First-principles data

compound  symmetry  system  measured  method  remark  result
Ba3Ge2  P43212  (100) facet, d_slab = 9.4 Å  -  DFT-PBEsol  -  vacuum work function 2.30 eV
KAgSb2S4  C2  -  -  DFT-PBEsol  -  E_f -0.43 eV/atom
Ni2PtFe3  C2/m  -  -  PET-OMat-S (machine-learned potential)  -  E_f -0.07 eV/atom
LaYTa2O8  P2  -  -  DFT (LDA)  -  theoretical energy gap 3.91 eV
AlOCl  Pmmn  2D slab, 1L nanosheet  -  DFT (LDA)  -  VBM depth below vacuum 7.90 eV
ordered Sn0.25Si0.25Ge0.5  Pmm2  neutral Li interstitial defect (Li_i), 32-atom supercell  -  DFT-PBEsol  -  largest displacement of a host atom 0.059 Å
NbNiSi  F-43m  -  -  DFT (r2SCAN)  doubtful  electronic DOS in a window of about ±0.4 eV centered on the Fermi energy 0.793 states/eV per atom
wurtzite InN  -  -  volume = 15.39 Å³/atom (diffraction)  DFT-PBEsol  -  V/N 15.4 Å3/atom
GeS  -  Sb-on-Ge substitution (Sb_Ge) in a sheet, dopant: Sb, 5.56%  -  DFT-PBEsol  doubtful  vacuum work function 3.42 eV
rock-salt PbSe  Fm-3m  (001) surface, 12.5 Å film  -  rSCAN  -  VBM depth below vacuum 4.67 eV
MgZn2O3  Imm2  (010) surface, 9.7 Å film  -  HSE06@PBE  -  VBM depth below vacuum 7.66 eV
ordered Ge0.25Si0.75O2  C2  Sb-on-Si substitution (Sb_Si) (site 1 of 2), 1 out of 12  -  DFT (r2SCAN)  -  lattice parameter a 7.154 Å; b-axis lattice constant 6.943 Å; lattice parameter c 7.128 Å; average distance from the dopant site to its 4 nearest neighbors 1.955 Å; change in cell volume per atom 2.923 %